Computed values

ScSH (11-20) in P-6m2, 8.7 Å film / HSE06 / slab thickness d between the centres of the outermost atoms 7.297 Å / shortest interatomic distance d_min 1.869 Å
TaFePt2 (100) in I4/mmm, 7.7 Å film / v2-sregTM / density of states within about 0.2 eV of the Fermi energy 0.938 states/eV per atom / spin polarisation near the Fermi level -11.06 % / largest single-site spin moment (m_max) 2.911 μB
Sr2Pt4NiSi3 in P-4m2, neutral missing Si atom (5-fold site), 30-atom cell / OFR2 / density of states within about 0.4 eV of the Fermi energy 0.651 states/eV per atom
Mn3N2 in P4/mmm / r²SCAN / density of states within about 0.4 eV of the Fermi energy 0.318 states/eV per atom / largest single-site spin moment (m_max) 3.517 μB; vs experiment: Mn3N2 (I4/mmm): ordered moment = 3.4 μB (for Mn, 11 K, neutron powder diffraction)
NiHfP2 in P4/nmm, Au dopant on a Ni site, 1 in 8 / HSE06 / density of states within about 0.4 eV of the Fermi energy 0.236 states/eV per atom
Co3Al2Si (110) in P4/mmm, 3.9 Å film / PBEsol+DMFT / largest long-lived d-shell local moment in the paramagnetic state 0.797 μB / maximum equal-time d-shell moment 1.487 μB / ratio of the quasiparticle effective mass to the band mass 2.569
Sc2In3GaN6 in P3m1, Hg dopant on an In site (site 1 of 3), 1 in 9 / GGA-PBEsol (remark: doubtful) / total magnetization of the cell 0.374 μB / largest single-site spin moment (m_max) 0.040 μB
Nb14WPt in Cmmm, V substituting for Nb (site 3 of 6), 1 in 28 / HSE03 / density of states within about 0.4 eV of the Fermi energy 0.897 states/eV per atom
juangodoyite Na2CuC2O6 in P2_1/c, Ag dopant on a Na site, 1 in 8 / GGA-PBEsol / cell length a 5.646 Å / b-axis length 8.082 Å / c-axis lattice parameter 6.175 Å / doped-site bond distance d_avg, averaged over the 6 nearest neighbours 2.503 Å / volumetric strain based on volume per atom -0.081 %
CsLiMgS2 in C2/m, Te substituting for S (5-fold site), 1 in 12 / r²SCAN / cell length a 13.62 Å / b-axis length 4.168 Å / c-axis lattice parameter 10.53 Å / doped-site bond distance d_avg, averaged over the 5 nearest neighbours 2.704 Å / volumetric strain based on volume per atom 3.321 %
Zn2CdS2Se in Cmc2_1 / HSE06 / atomic volume 22.6 Å³/atom
AgCu2 (0001) in P3_112, 13.0 Å film / r2SCAN+SOC / density of states within about 0.2 eV of the Fermi energy 0.312 states/eV per atom
V2MnBr6 in C2/m, sheet, 1 layer / r²SCAN (remark: not the ground state) / calculated VBM–CBM gap 1.62 eV
BeCu2SnS4 in C2 / HSE06 / calculated VBM–CBM gap 1.80 eV
TaNb2MoSe8 in Pmm2, neutral missing Se atom (site 3 of 4), 24-atom cell, from the pure elements / r2SCAN+rVV10 / E_f 2.40 eV
Pd2Ge in P31m, Sb dopant on a Pd site (11-fold site), 1 in 18 / r²SCAN / cell length a 6.767 Å / c-axis lattice parameter 3.520 Å / doped-site bond distance d_avg, averaged over the 11 nearest neighbours 2.930 Å / volumetric strain based on volume per atom 2.961 %